{"compound": "Cs6Hg3F2", "space_group": "P4/mbm", "method": "r²SCAN+rVV10", "magnetic moment per atom [μ_B/atom]": 0.08}
{"compound": "Sc6PbB10Bi", "space_group": "P3m1", "method": "r²SCAN+rVV10", "E_f [eV/atom]": -0.78}
{"compound": "Cu2MgSnTe4", "space_group": "I-4", "method": "HSE06", "calculated energy gap [eV]": 0.71}
{"compound": "BaMg2Si2", "space_group": "I4/mmm", "system": "(103) surface plane", "method": "r2SCAN", "work function [eV]": 3.27}
{"compound": "LiCuO2", "space_group": "P21/c", "method": "r²SCAN+U", "mean atomic volume [Å³/atom]": 9.1}
{"compound": "Bi3In3O2F14", "space_group": "Pc", "method": "r²SCAN+rVV10", "K0 [GPa]": 83}
{"compound": "Ca2Ta3N6", "space_group": "P-31m", "method": "r2SCAN", "E_f [eV/atom]": -1.22}
{"compound": "TiV19O20", "space_group": "I4", "method": "r²SCAN+U", "K0 [GPa]": 185}
{"compound": "L12 HfAl3", "method": "r2SCAN", "E_f [eV/atom]": -0.41, "expt.": "HfAl3 (I4/mmm): formation enthalpy = -148 kJ/mol (powder, 300 K, high-temperature direct drop calorimetry)"}
{"compound": "AgGa6Br6Cl5", "space_group": "P1", "method": "a fit to the RPA's screening (on r²SCAN's bands)", "inverse screening length μ [Å⁻¹]": 1.15}
{"compound": "triclinic Sr2V2O7", "method": "r2SCAN", "magnetic moment per atom [μ_B/atom]": 0.00}
{"compound": "Ti8Ge16O47Te", "space_group": "P1", "system": "(1-10) surface plane", "method": "r2SCAN", "specific surface energy [J m⁻²]": 0.69}
{"compound": "Cs6Pb5InBr18", "space_group": "P1", "system": "(-212) surface", "method": "r²SCAN+rVV10", "remark": "perhaps lowered by a distortion", "specific surface energy [J m⁻²]": 0.23}
{"compound": "Ca3HfP2Se2", "space_group": "R-3m", "method": "r²SCAN+rVV10", "elastic shear modulus [GPa]": 50, "Young's modulus [GPa]": 122}
{"compound": "Nb4CoGa", "space_group": "Pm", "method": "r2SCAN", "mean atomic volume [Å³/atom]": 16.1}
{"compound": "Hg10GeTcTe4S8", "space_group": "P1", "method": "r²SCAN+rVV10", "ρ_calc [g/cc]": 7.51, "decomposition energy ΔEd (compound minus competing phases) [meV/atom]": 186, "energy of cohesion [eV/atom]": 2.29}